We ran DFT-r2SCAN on cubic ordered Cu3Ta0.5Nb0.5Se4 (F-43m) and found that its atomic volume is 22.7 Å^3/atom.
We ran r²SCANh on rhombohedral AlAsSZn (R3m) and found that its atomic volume is 21.2 Å^3/atom.
We ran DFT-r2SCAN on rhombohedral AgSY2 (R-3m) and found that its atomic volume is 23.8 Å^3/atom.
We ran DFT-HSE06 on Mg2B2O5 (P-1) and found that its atomic volume is 9.5 Å^3/atom. When it is measured, the volume is 9.52 Å³/atom (296 K, diffraction).
We ran DFT-r2SCAN on tetragonal LaOSn (P4/nmm) and found that its atomic volume is 23.4 Å^3/atom.
When CaY2O4 (Pnma) is calculated with PBE0, the atomic volume is 13.8 Å^3/atom.
We ran DFT-r2SCAN on Y2Ir2Sn (C2/c) and found that its atomic volume is 21.6 Å^3/atom.
When monoclinic K2Mn3S4 (P2/c) is calculated with DFT-r2SCAN, the atomic volume is 23.4 Å^3/atom.
When NiP (Pbca) is calculated with r²SCAN+rVV10, the atomic volume is 12.4 Å^3/atom. In experiments on it, the volume is 12.72 Å³/atom (diffraction).
When rhombohedral Br12NiSc7 (R-3) is calculated with DFT-r2SCAN, the atomic volume is 26.7 Å^3/atom.
We ran DFT-r2SCAN on Mg2InSbO6 (R3) and found that its atomic volume is 11.2 Å^3/atom.
We ran DFT-r2SCAN on cubic In4Se4Sn (Pa-3) and found that its atomic volume is 29.9 Å^3/atom.
When tetragonal CaO9Sr2Ti3 (P4/mmm) is calculated with DFT-HSE06, the atomic volume is 11.7 Å^3/atom.
We ran DFT-r2SCAN on cubic B6Co21Mn2 (Fm-3m) and found that its atomic volume is 9.7 Å^3/atom.
We ran DFT-r2SCAN on tetragonal Hg6Th (P4/mmm) and found that its atomic volume is 25.7 Å^3/atom.
When trigonal As2Hg (P-3m1) is calculated with r²SCAN+rVV10, the atomic volume is 26.9 Å^3/atom.
When orthorhombic Na2PtSe2 (Cmc21) is calculated with HSE06+D3, the atomic volume is 20.8 Å^3/atom.
We ran DFT-r2SCAN on orthorhombic AgMg8 (Cmcm) and found that its atomic volume is 21.2 Å^3/atom.
We ran DFT-r2SCAN on Na2GeTeO6 (P-31c) and found that its atomic volume is 11.9 Å^3/atom. In the lab, it shows a volume of 11.96 Å³/atom (diffraction).
When PbTi3N2 (P63/mmc) is calculated with DFT-r2SCAN, the atomic volume is 13.2 Å^3/atom.
We ran DFT-PBEsol on trigonal GeO6SrTe (P312) and found that its atomic volume is 13.5 Å^3/atom. When it is measured, the volume is 13.34 Å³/atom (diffraction).
When tetragonal Al4Mn (I4/m) is calculated with DFT-r2SCAN, the atomic volume is 14.8 Å^3/atom.
When paramelaconite (Cu4O3) is calculated with r²SCAN+U, the atomic volume is 11.9 Å^3/atom. Measurements on Cu4O3 (I41/amd) find a volume of 12.09 Å³/atom (diffraction).
When Ba3WN4 (Pbca) is calculated with DFT-r2SCAN, the atomic volume is 21.7 Å^3/atom.